{"compound": "AlTi4N3", "space_group": "P63/mmc", "method": "DFT-r2SCAN", "atomic volume [A^3/atom]": 11.2, "expt.": "volume = 11.33 Å³/atom (diffraction)"}
{"compound": "cubic strontium titanium trioxide", "method": "DFT-HSE06", "computed Eg^dir [eV]": 3.73, "density [g/cc]": 5.16, "signed distance to the hull of all other phases (positive above) [meV/atom]": -35, "expt.": "smallest direct gap = 3.75 eV (cubic perovskite, Γ-Γ), density = 5.13 g/cm³ (isometric, single crystal)"}
{"compound": "Zr3Al3N", "space_group": "Fd-3m", "system": "temperature: 300, mass of: Zr, mass: 178.5", "method": "Boltzmann equation in the hybrid HSE06, with Zr's mass set to 178.5", "remark": "without scattering by electrons; metallic, and in good metals electrons carry most of the heat; the lattice part leaves out scattering by electrons, so may be too high", "HSE06 phonon thermal conductivity in the b direction at 300 K from Boltzmann transport theory with one element's mass artificially altered [W/(m·K)]": 5.70, "lattice thermal conductivity along the c axis at 300 K (BTE, HSE06) with the atomic mass of one element altered [W/(m·K)]": 5.70}
{"compound": "NbMoC", "space_group": "#43", "method": "r2SCAN+rVV10, from the optical spectrum", "Drude plasma frequency [eV]": 4.14}
{"compound": "FeCoB2", "space_group": "#26", "method": "DFT-r2SCAN", "remark": "the magnetic order is undecided", "net magnetization [μB per atom]": 0.00}
{"compound": "wurtzite-stannite Cu2ZnGeTe4", "method": "DFT-r2SCAN", "atomic volume [A^3/atom]": 27.1}
{"compound": "Y4Ir7Si6", "space_group": "#229", "method": "DFT-r2SCAN", "net magnetization [μB per atom]": 0.00}
{"compound": "Fe3Co7", "space_group": "C2/m", "method": "r2SCAN+rVV10", "second-largest principal plasma energy ħω_p as a fraction of the largest": 0.97, "total solar absorptance of a smooth, flat surface [%]": 33, "visible light transmission (VLT) at 10 nm film thickness [%]": 26, "−ε1/ε2 at 633 nm": 0.08, "R(633 nm) [%]": 52, "reflectivity difference ΔR between polarisations at λ = 633 nm [points]": 1}
{"compound": "Sr6Nb2O11", "space_group": "#1", "method": "DFT-r2SCAN", "atomic volume [A^3/atom]": 15.4}
{"compound": "Dy5Mg2", "space_group": "#139", "method": "DFT-PBEsol", "atomic volume [A^3/atom]": 27.7}
{"compound": "Sc4HfN5", "space_group": "R-3m", "method": "DFT-r2SCAN", "atomic volume [A^3/atom]": 11.4}
{"compound": "Er5Pt2Tl4", "space_group": "Pbam", "system": "(100) surface", "method": "DFT-r2SCAN", "surface formation energy [J m⁻²]": 1.12}
{"compound": "Lu2WO6", "space_group": "#136", "method": "DFT-HSE06", "ΔEf [eV atom⁻¹]": -3.02}
{"compound": "RbCO2N4", "space_group": "#2", "method": "DFT-HSE06", "atomic volume [A^3/atom]": 17.4}
{"compound": "NaAgO", "space_group": "I4/mmm", "system": "(110) surface", "method": "DFT-r2SCAN", "surface formation energy [J m⁻²]": 0.39}
{"compound": "MnP-type iridium monosilicide", "space_group": "#62", "method": "DFT-r2SCAN", "atomic volume [A^3/atom]": 14.1, "expt.": "volume = 13.99 Å³/atom (diffraction)"}
{"compound": "Ca3Pd2Bi3", "space_group": "#63", "method": "DFT-r2SCAN", "average interband ε2 from 800 to 2500 nm": 16.6, "average C_abs/V of a small sphere in water (λ = 700–1350 nm) [μm² per μm³]": 6.3, "average C_abs/V of a small sphere in water (λ = 400–700 nm) [μm² per μm³]": 15.5}
{"compound": "TiTa2AlC2", "space_group": "#194", "method": "DFT-r2SCAN", "ΔEf [eV atom⁻¹]": -0.77}
{"compound": "SnS2O6F2", "space_group": "#14", "system": "(10-2) slab", "method": "r2SCAN+rVV10", "surface formation energy [J m⁻²]": 0.23}
{"compound": "CaFe2O4-type monocalcium gallate", "method": "the Bethe-Salpeter equation (on r2SCAN's bands, from G0W0's gap)", "computed excitation energy of the lowest bright exciton (using the G0W0 quasiparticle gap) [eV]": 5.65}
{"compound": "KNi3(PO4)(P2O7)", "space_group": "#14", "method": "r2SCAN+U", "ΔEf [eV atom⁻¹]": -2.17}
{"compound": "ZrMnFe", "space_group": "#38", "method": "DFT-r2SCAN", "shear modulus μ [GPa]": 76, "Young's modulus of elasticity [GPa]": 185}
{"compound": "Zr4N3", "space_group": "#12", "method": "linear response in r2SCAN", "EPC constant λ": 0.45}
{"compound": "Zn2Sn2AsP3", "space_group": "C2", "system": "(11-1) surface", "method": "DFT-r2SCAN", "surface formation energy [J m⁻²]": 0.78}
{"compound": "La(CN2)Br", "space_group": "#11", "method": "DFT-r2SCAN", "ΔEf [eV atom⁻¹]": -1.32}
{"compound": "In4BiAs3", "space_group": "P-43m", "method": "r2SCAN+rVV10", "photon-energy span of the hyperbolic band [eV]": 0.00, "C*ab": 0.0, "perceptual lightness L*": 68, "a* value": 0.00, "CIELAB yellow-blue coordinate b*": 0.0, "total solar absorptance of a smooth, flat surface [%]": 62}
{"compound": "K2HgSnSe4", "space_group": "I-42m", "method": "AMSET without the carriers' screening of phonons (r2SCAN's bands fitted to HSE06's, with spin-orbit coupling)", "μe (AMSET, 900 K) [cm²/Vs]": 10, "maximum n-type power factor at 900 K (AMSET) [μW/(cm K²)]": 9.7, "Seebeck coefficient calculated with AMSET at 900 K and an electron concentration of 10¹⁹ cm⁻³ [μV K⁻¹]": -439, "maximum n-type thermoelectric figure of merit at 900 K for an assumed κL": 0.64, "electron drift mobility along the second-best axis at T = 900 K from AMSET [cm²/Vs]": 6, "Fröhlich scattering rate for electrons in the pristine material at 900 K [per ps]": 372.4}
{"compound": "La2Si3O9", "space_group": "#176", "method": "r2SCAN0, of the electrons alone, at long wavelengths", "Δn": 0.012, "n": 1.662}
{"compound": "InSb4Te7", "space_group": "#164", "method": "r2SCAN+rVV10, harmonic", "r2SCAN+vdW rms vibrational amplitude of Te per Cartesian direction at 298 K [Å]": 0.109}
{"compound": "SmBiO4", "space_group": "#88", "method": "DFT-HSE06", "remark": "4f levels left out", "computed Eg^dir [eV]": 2.75}
{"compound": "Sr2Ir2CuSi3", "space_group": "#38", "method": "DFT-r2SCAN", "net magnetization [μB per atom]": 0.00}
{"compound": "Ti5CN4", "space_group": "#166", "method": "phonons alone in PBEsol, at 300 K", "electron MFP at 300 K [nm]": 5.0}